MACE-MPA-0+D3(BJ) (machine-learned potential) gives zinc-blende cadmium selenide (space group F-43m) a volume per atom of 28.9 Å³ per atom. Measurements on CdSe (P63mc) find a volume of 28.05 Å³/atom (diffraction). DFT (LDA) gives Al3Ga3Ag2 (space group R32) a volume per atom of 16.4 Å³ per atom. hybrid DFT (HSE06) predicts that ZrTa2Ge6 (space group C222) has a volume per atom of 16.5 Å³ per atom. MACE-MPA-0 (machine-learned potential) predicts that Au4AgZr (space group F-43m) has a volume per atom of 19.1 Å³ per atom. DFT (r2SCAN) predicts that Hg2AgBSe2S2 (space group Pmn21) has a volume per atom of 22.4 Å³ per atom. DFT (r2SCAN) predicts that Zn2SnMg2O5 (space group R3m) has a volume per atom of 12.8 Å³ per atom. hybrid DFT (HSE06) predicts that MnZn4 (space group Im-3m) (remark: not the ground state) has a volume per atom of 20.7 Å³ per atom. HISS gives GaMn2AgTe4 (space group I-42m) a volume per atom of 31.5 Å³ per atom. MACE-MPA-0 (machine-learned potential) gives HfO2 (hafnium oxide) (space group P42/nmc) (+3% uniaxial deformation along [001]) a volume per atom of 11.5 Å³ per atom. Experimentally, unstrained HfO2 (P21/c) has a volume of 11.53 Å³/atom (diffraction). PET-MAD-S 1.6 (machine-learned potential) predicts that chalcopyrite silver aluminum sulfide has a volume per atom of 21.3 Å³ per atom. As measured, it has a volume of 20.80 Å³/atom (diffraction). hybrid DFT (HSE06) gives Zr2PdNiCu2In2 (space group P-4m2) a volume per atom of 16.5 Å³ per atom. PET-OMat-S (machine-learned potential) predicts that Ga2Al5As2Sb5 (space group R3m) has a volume per atom of 28.2 Å³ per atom. r²SCAN-L predicts that MgCdHg2S4 (space group P3m1) has a volume per atom of 25.3 Å³ per atom. AM05 predicts that NiAs-type aluminum arsenide (-1% uniaxial deformation along [0001]) has a volume per atom of 17.9 Å³ per atom. As measured, unstrained AlAs (F-43m) has a volume of 22.67 Å³/atom (diffraction). r²SCAN+D3(BJ) gives Ti2SiO (space group R3m) a volume per atom of 12.0 Å³ per atom. r²SCAN+SOC gives Ta3Ge2Sn (space group P3m1) a volume per atom of 21.1 Å³ per atom. DFT (PBEsol) gives BaLaH5 (space group C2/c) a volume per atom of 15.4 Å³ per atom. hybrid DFT (HSE06) predicts that CuKO (space group I4/mmm) ((001)-plane biaxial strain: +3%) has a volume per atom of 20.9 Å³ per atom. Experiment gives unstrained CuKO (I4/mmm) a volume of 19.82 Å³/atom (diffraction). SevenNet-l3i5 (machine-learned potential) gives Au5Pt (space group Cmmm) a volume per atom of 17.6 Å³ per atom. DFT (PBEsol) gives Ga3NPSb (space group P3m1) a volume per atom of 19.6 Å³ per atom. HISS predicts that CdSiGeO5 (space group C2/c) has a volume per atom of 10.4 Å³ per atom. DFT (PBEsol) predicts that CsSiSe3 (space group P-1) has a volume per atom of 31.6 Å³ per atom. rMS-RPBEl gives KBiS2 (space group P-3m1) a volume per atom of 28.8 Å³ per atom. As measured, KBiS2 (R-3m) has a volume of 27.18 Å³/atom (293 K, diffraction). r²SCAN+rVV10 gives NbTiN (space group P4/nmm) a volume per atom of 12.7 Å³ per atom.